Computed values

Mo3 S8 Ta1 (Pmm2) (-1.6% uniaxial strain along [001]) was studied in r²SCAN+D3(BJ), where its volume equals 18.0 Å³ per atom.
Ir2 Ni1 Pt1 Si4 (Pm) (+1.2% uniaxial strain along [100]) was studied in PET-OMat-S (machine-learned potential), where its E(ε) − E(0) equals 1.424 meV/atom and its uniaxial stress σ (positive in tension) equals 2.755 GPa.
Ge1 N2 O1 Si1 (Cc) (-2% uniaxial strain along [010]) was studied in MACE-MPA-0+D3(BJ) (machine-learned potential), where its volume equals 12.7 Å³ per atom.
Within GGA-PBEsol, HfO2 (P3121) (+3% shear strain between [11-20] and [1-100]) is found to have a calculated E<sub>g</sub> (direct) of 4.617 eV. Experimentally, unstrained HfO2 (phase not stated) has a smallest direct gap of 5.9 eV.
Within rev-vdW-DF2, lithium cobalt phosphate (LiCoPO<sub>4</sub>) (Pnma) is found to have a largest local spin magnetic moment μ<sub>spin</sub> of 2.600 μ_B. Experiment gives LiCoPO4 (Pnma) an ordered moment of 3.35 μB (olivine, for Co).
Within GGA-PBE, Mg1 O2 Zn1 (P3m1) (+1.5% biaxial strain in the (0001) plane) is found to have a lowest zone-center optical phonon frequency (negative if imaginary) of 134.9 cm⁻¹ and an average high-frequency dielectric constant of 3.809.
Hf5 Si3 (P6<sub>3</sub>/mcm) was studied in optB86b-vdW, where its calculated band gap equals 0.00 eV.
Within PET-MAD-S 1.6 (machine-learned potential), lead zirconate (PbZrO<sub>3</sub>) (Amm2) (+1.5% biaxial strain in the (100) plane) (remark: without LO-TO splitting) is found to have a top zone-centre optical mode of 547 cm⁻¹.
Al2GeSiO7 (Cm) was studied in GGA-PBEsol, where its mass density equals 3.833 g/cm³, its nearest-neighbor distance averaged over all atoms equals 1.705 Å, its unit-cell parameter a equals 6.354 Å, its b-axis length equals 7.837 Å, its lattice constant c equals 4.925 Å and its conventional unit cell angle β equals 109.6 deg.
Within r²SCAN+D4, a two-dimensional structure of Bi1 In1 Sb4 Se6 Te3 (+2.4% biaxial strain in its plane) (remark: doubtful) is found to have an ionization potential (IP) of 5.66 eV.
Within r²SCAN+rVV10, demicheleite-(Br) (BiSBr) (Pnma) is found to have a volume of 27.4 Å³ per atom. Experiment gives it a volume of 26.00 Å³/atom (diffraction).
copper chromium disulfide (CuCrS<sub>2</sub>) (R3m) was studied in r²SCAN (remark: without LO-TO splitting), where its top zone-centre optical mode equals 409 cm⁻¹.
Mo3 Ti1 (Cmmm) was studied in GGA-PBEsol (remark: without LO-TO splitting), where its top zone-centre optical mode equals 260 cm⁻¹.
Within PBE+D3(BJ), WMo3S8 (P-6m2) is found to have an average electron effective mass of 0.59 m0.
Within LDA, F1 H4 N1 (P6<sub>3</sub>mc) is found to have an average electron effective mass of 0.62 m0.
A sheet of VCrCl6 (+0.5% uniaxial strain in its plane, at right angles to a shortest lattice vector) was studied in PET-OMat-S (machine-learned potential), where its E(ε) − E(0) equals 0.100 meV/atom and its uniaxial stress (tension positive) equals 0.150 N/m.
Within TPSS, Al1 Na1 Pt3 (P6/mmm) (-2% uniaxial strain along [0001]) (remark: doubtful) is found to have an average DOS within approximately ±0.2 eV of the Fermi level of 0.323 states/eV per atom.
Within GGA-PBE, Mg1 O3 Zn2 (Cm) (Cm order with 50% unlike pairs) (remark: doubtful: it includes the strain energy of another functional's geometry) is found to have an enthalpy of formation of -1.77 eV/atom.
rutile niobium dioxide was studied in GGA-PBE, where its enthalpy of formation equals -2.55 eV/atom. Experimentally, NbO2 (P42/mnm) has a formation enthalpy of -797 kJ/mol (rutile type).
Li3 Zn1 (Fm-3m) was studied in GGA-PBEsol (remark: without LO-TO splitting), where its top zone-centre optical mode equals 377 cm⁻¹.
YGaN2 (P4/mmm) was studied in HSEsol, where its calculated band gap equals 0.00 eV.
Within r²SCAN, ScGa4Al3N8 (Pm) (-3% uniaxial strain along [100]) is found to have an average electron effective mass of 0.27 m0.
Within PET-MAD-S 1.6 (machine-learned potential), B3 In1 Sb4 (P-43m) is found to have a calculated Vickers hardness (empirical relation) of 6.768 GPa, a longitudinal acoustic velocity (polycrystalline average) of 4.798 km/s, an aggregate shear-wave velocity V<sub>S</sub> of 2.731 km/s and a Debye temperature Θ<sub>D</sub> from the average sound velocity of 323.0 K.
Br2 Cr2 I1 P1 (Pmm2) was studied in rev-vdW-DF2, where its maximum first-shell bond length around phosphorus equals 2.336 Å.